[HSE06 hybrid DFT] CuInAl₄O₈ (space group F4̄3m) (remark: doubtful): theoretical largest spacing between adjacent energy levels near the Fermi level = 1.626 eV
[DD-r²SCANH] CdSnO₃ (space group Pnma): theoretical largest spacing between adjacent energy levels near the Fermi level = 3.450 eV, theoretical energy separation between the highest filled and lowest empty states = 3.450 eV [experiment: optical gap = 3.0 eV (at an unstated temperature)]
[HSE06 hybrid DFT] CoAsS (space group Pca21), Te substituting for As, 1 in 8: theoretical largest spacing between adjacent energy levels near the Fermi level = 0.872 eV, theoretical energy separation between the highest filled and lowest empty states = 0.000 eV, total spin moment per cell = 1 μ_B, highest spin magnetic moment among all atomic sites = 0.420 μ_B [experiment: undoped CoAsS (cobaltite, Pca21): band gap = 0.6 eV (298 K)]
[HSE06 hybrid DFT] Ga₄AlP₃Sb₂ (space group Cm), neutral P on the Ga site (P_Ga) (site 2 of 4), 30-site supercell: theoretical largest spacing between adjacent energy levels near the Fermi level = 0.877 eV, theoretical energy separation between the highest filled and lowest empty states = 0.877 eV
[HSE06 hybrid DFT] galena (PbS): theoretical largest spacing between adjacent energy levels near the Fermi level = 0.761 eV, theoretical energy separation between the highest filled and lowest empty states = 0.761 eV [experiment: band gap = 0.4 eV (bulk)]
[optB86b-vdW] h-WO₃ (space group P6₃/mcm), S dopant on an O site (S_O) (next to 1 W), 1/18 substitution: theoretical largest spacing between adjacent energy levels near the Fermi level = 1.073 eV, theoretical energy separation between the highest filled and lowest empty states = 1.073 eV [experiment: undoped WO3 (monoclinic, P21/c): band gap = 2.8 eV]
[DD-r²SCANH] AlN (space group Fm3̄m), Cl dopant on a N site (Cl_N), x_Cl = 3.7%: theoretical largest spacing between adjacent energy levels near the Fermi level = 4.723 eV, theoretical energy separation between the highest filled and lowest empty states = 0.945 eV, total spin moment per cell = 2 μ_B, highest spin magnetic moment among all atomic sites = 0.270 μ_B [experiment: undoped AlN (hexagonal): band gap = 6.2 eV (300 K, direct)]
[GW (G₀W₀@HSE06)] fergusonite LaNbO₄ (space group C2/c), P dopant on an O site (P_O) (site 2 of 2), 1/16 substitution (remark: doubtful): theoretical largest spacing between adjacent energy levels near the Fermi level = 2.112 eV [experiment: LaNbO4 (C2/c): optical gap = 4.35 eV (from a fit that allows for excitons, at an unstated temperature, by diffuse reflectance, on a powder)]
[HSE06 hybrid DFT] Cd₂SnSe₄ (space group I4̄2m), Au dopant on a Cd site (Au_Cd), 1/10 substitution: theoretical largest spacing between adjacent energy levels near the Fermi level = 0.943 eV, total spin moment per cell = 1 μ_B, highest spin magnetic moment among all atomic sites = 0.229 μ_B
[DFT-LDA] NiAs-type MgTe: theoretical largest spacing between adjacent energy levels near the Fermi level = 0.764 eV, theoretical energy separation between the highest filled and lowest empty states = 0.764 eV [experiment: MgTe (zincblende, F-43m): band gap = 3.4 eV (direct, low temperature)]
[RS-DDH] Mg₂CdZnO₄ (space group Pm), neutral O vacancy (V_O) (site 6 of 8), 64-site supercell: theoretical largest spacing between adjacent energy levels near the Fermi level = 2.709 eV, theoretical energy separation between the highest filled and lowest empty states = 2.709 eV
[rVV10] CoN₂O₂I (space group Pnma): theoretical largest spacing between adjacent energy levels near the Fermi level = 1.260 eV, theoretical energy separation between the highest filled and lowest empty states = 1.260 eV